DFT-PBEsol gives Pb2SSe (space group R-3m) (1.5 GPa) a change in volume of -2.461 %.

rigid-ion Morse (force field) predicts that ZrO2 (space group P42/nmc) (biaxial ε∥ = -0.8%, (001) plane) (remark: doubtful) has a volume of 10.9 Å³/atom. Experiment gives unstrained ZrO2 (P42/nmc) a volume of 11.16 Å³/atom (diffraction).

DFT-PBEsol gives SnWO5 (space group Cm) (at 5 GPa) a calculated smallest direct gap of 2.149 eV.

DFT-r2SCAN predicts that Fe2Ni3 (space group I4/mmm) (remark: doubtful: it includes the strain energy of another functional's geometry) has an energy of formation of -0.08 eV/atom.

DFT (LDA) predicts that Cu2NiPbS4 (space group I-4) has a density of states within about 0.2 eV of the Fermi level of 0.672 states/eV per atom.

GFN1-xTB (tight binding) gives BiTe (space group Fm-3m) a bulk modulus of 98 GPa.

PET-MAD-S 1.6+D3(BJ) (machine-learned potential) gives ideal β-cristobalite GeO2 a volume of 20.6 Å³/atom. Measurements on GeO2 (P42/mnm) find a volume of 9.20 Å³/atom (diffraction).

MACE-MPA-0+D3(BJ) (machine-learned potential) predicts that 1T-HfS2 (space group P-3m1) (-1% uniaxial deformation along [1-100]) has an energy relative to the unstrained cell of 0.980 meV/atom and a uniaxial stress, positive in tension of -1.456 GPa.

vdW-DF2 gives beta-Si3N4 (initial structure: P63) a volume of 11.1 Å³/atom. Experimentally, it has a volume of 10.39 Å³/atom (150 K, diffraction).

DFT-PBE predicts that a freestanding sheet of TaSbBr (with the lattice vectors of TaAsBr) has a lowest optical phonon at the zone centre (negative if imaginary) of 67.08 cm⁻¹.

MACE-MPA-0 (machine-learned potential) gives Zn2SiGeAs4 (space group Pc) an energy of formation of -0.18 eV/atom.

DFT (LDA) predicts that Ti3AlN4 (space group R-3m) has an energy of formation of -2.07 eV/atom.

HSEsol gives PbZrO3 (space group Amm2) a calculated smallest direct gap of 3.885 eV.

PBE+D4 gives Al3PAs2 (space group C222) (remark: doubtful: it includes the strain energy of another functional's geometry) an energy of formation of -0.48 eV/atom.

rVV10 gives MoReTe4 (space group P-6m2) (2 GPa) a calculated band gap of 0.00 eV.

PBE+D3(BJ) predicts that CrVS4 (space group P-6m2) (biaxial ε∥ = -0.75%, (0001) plane) has a lattice constant a of 3.050 Å, a lattice constant c of 11.72 Å, a density of 4.064 g/cm³, a mean distance to the nearest neighbour of 2.304 Å, a shortest distance from V to its first shell of neighbours of 2.322 Å and a longest distance from V to its first shell of neighbours of 2.322 Å.

DFT-PBE gives TaTiN2 (space group Imm2) (biaxial ε∥ = +3%, (010) plane) a volume of 10.9 Å³/atom.

PBE+D3(BJ) gives CuHFCl (space group R3m) (biaxial ε∥ = -1%, (0001) plane) (remark: doubtful) a lattice constant c of 16.33 Å.

DFT-PBE gives MnSe (space group I-4m2) (biaxial ε∥ = -1.2%, (110) plane) a lattice constant a of 4.151 Å, a lattice constant c of 5.645 Å, a density of 4.573 g/cm³, a mean distance to the nearest neighbour of 2.510 Å, a shortest distance from Se to its first shell of neighbours of 2.510 Å and a longest distance from Se to its first shell of neighbours of 2.510 Å. In experiments on unstrained MnSe (Fm-3m), the density is 5.55 g/cm³ (288 K).

DFT-r2SCAN gives CoAgNi (space group P3m1) (-2.25% [0001] uniaxial strain, lateral dimensions fixed) (remark: doubtful) a net moment of 0.00 μB/atom.

r2SCAN+rVV10 gives Sn2Ge2SeSTe2 (space group Pm) (biaxial ε∥ = -3%, (001) plane) a mean in-plane stress, positive in tension of -2.597 GPa.

DFT-PBEsol gives InGaNSb (space group P3m1) (-3% (0001) biaxial strain, out-of-plane dimension fixed) a density of states within about 0.2 eV of the Fermi level of 0.250 states/eV per atom and a mean in-plane stress, positive in tension of -5.415 GPa.

BLYP gives W2Nb2Se3Te5 (space group P3m1) (remark: doubtful: it includes the strain energy of another functional's geometry) an energy of formation of -0.31 eV/atom.

DFT-PBEsol predicts that MnS (space group P63/mmc) (remark: not the ground state; doubtful) has a mean Fermi velocity of 3.681 10⁵ m/s.